Computed values

Task: estimate the DFT (PBEsol) result for TaTiNb2Re4 in P2/m (1 + 1 superlattice).
Answer: mean atomic volume 15.6 Å^3/atom

Q: What does MACE-MPA-0 (machine-learned potential) give for hexagonal MgCu₂Si in P6₃/mmc?
A: The mean atomic volume is 14.4 Å^3/atom.

Task: estimate the PET-OMat-S (machine-learned potential) result for CuAu-ordered InGaSb2 in P-4m2 (1 + 1 superlattice).
Answer: mean atomic volume 33.2 Å^3/atom

Task: estimate the PET-OMAD-S (machine-learned potential) result for tetragonal MoO₃ in P4/nmm.
Answer: mean atomic volume 14.1 Å^3/atom
Measurements on MoO3 (Pnma) find a volume of 12.69 Å³/atom (diffraction).

Q: What does DFT (PBEsol) give for MnCoAs2P2 in P2/m (1 + 1 superlattice)?
A: The mean atomic volume is 13.8 Å^3/atom.

Q: What does PET-OMAD-S+D3(BJ) (machine-learned potential) give for HfSnCl8 in P-1 (2 + 2 superlattice)?
A: The mean atomic volume is 25.3 Å^3/atom.

Q: What does PET-MAD-S 1.6+D3(BJ) (machine-learned potential) give for hexagonal MoSTe in P6₃mc?
A: The mean atomic volume is 21.1 Å^3/atom.

Task: estimate the DFT (PBE) result for monoclinic Co₂Ni₂SiGe₃ in Pm (1 + 1 superlattice).
Answer: mean atomic volume 13.1 Å^3/atom

Q: What does Tersoff (force field) give for diamond-cubic Ge?
A: The mean atomic volume is 22.6 Å^3/atom.
Measurements on it find a volume of 22.63 Å³/atom (diffraction).

Q: What does DFT (PBE) give for face-centered cubic Au?
A: The mean atomic volume is 18.0 Å^3/atom.
In experiments on it, the volume is 16.96 Å³/atom (diffraction).

Q: What does MACE-MPA-0 (machine-learned potential) give for orthorhombic FeWSi₂ in Amm2?
A: The mean atomic volume is 13.0 Å^3/atom.

Q: What does PET-OMAD-S (machine-learned potential) give for Sn2SeTe in R-3m?
A: The mean atomic volume is 28.6 Å^3/atom.